Calculated properties

Compound  Symmetry  Method  Result  experiment
Al6AsP2Sb3  P31m  SevenNet-0+D3(BJ) (machine-learned potential)  shear modulus (Hill average) 22.39 GPa; Young's modulus (Hill average) 60.41 GPa; highest zone-centre vibration of the computed cell 405.9 cm⁻¹; energy of mixing from Al2AsSb and Al2PSb in the P3m1 structure -0.424 meV/atom  -
SnSiO4  Cc, monoclinic  SevenNet-l3i5 (machine-learned potential)  shear modulus (Hill average) 10.89 GPa; Young's modulus (Hill average) 27.39 GPa; highest zone-centre vibration of the computed cell 1086 cm⁻¹; Poisson's ratio (Hill average) 0.258; longitudinal speed of sound in a polycrystal 3.542 km/s; transverse speed of sound in a polycrystal 2.023 km/s  -
gray tin (Sn)  -  MACE-MPA-0 (machine-learned potential)  shear modulus (Hill average) 10.69 GPa; Young's modulus (Hill average) 29.20 GPa; elastic constant C11 48.06 GPa; elastic constant C12 30.21 GPa; elastic constant C44 12.07 GPa; Poisson's ratio (Hill average) 0.365  C11 69 GPa (gray tin, 300 K), C12 29.3 GPa (inelastic neutron scattering), C44 36 GPa (gray tin (α), single crystal); Sn (I41/amd): shear modulus 17.2 GPa, Young's modulus 53.94 GPa (polycrystal, 298 K), Poisson's ratio 0.33 (293 K, annealed)
Ca3Zn6As3BiP2  P31m  PET-OMat-S (machine-learned potential)  shear modulus (Hill average) 29.66 GPa; Young's modulus (Hill average) 75.13 GPa; highest zone-centre vibration of the computed cell 280.5 cm⁻¹; energy of mixing from CaZn2AsBi and CaZn2AsP in the P3m1 structure 4.602 meV/atom  -
CdZn3Mg2SSe5  P3m1, trigonal  PET-OMAD-S (machine-learned potential)  shear modulus (Hill average) 18.13 GPa; Young's modulus (Hill average) 48.96 GPa; elastic constant C11 79.09 GPa; elastic constant C12 42.45 GPa; elastic constant C13 36.18 GPa; elastic constant C33 103.7 GPa  -
PdNiGe2  Pmn21  MACE-MPA-0 (machine-learned potential)  shear modulus (Hill average) 44.24 GPa; Young's modulus (Hill average) 118.1 GPa  -
Sn3SiO8  C2, monoclinic  rigid-ion Morse (force field)  shear modulus (Hill average) 61.96 GPa; Young's modulus (Hill average) 164.2 GPa; highest zone-centre vibration of the computed cell 843.7 cm⁻¹; Poisson's ratio (Hill average) 0.325; longitudinal speed of sound in a polycrystal 6.451 km/s; transverse speed of sound in a polycrystal 3.286 km/s  -
Fe9MnTi2N3  P-3m1, trigonal  MACE-MPA-0 (machine-learned potential)  shear modulus (Hill average) 83.99 GPa; Young's modulus (Hill average) 219.7 GPa; highest zone-centre vibration of the computed cell 487.1 cm⁻¹; energy of mixing from MnFe3N and TiFe3N in the Pm-3m structure 2.885 meV/atom  -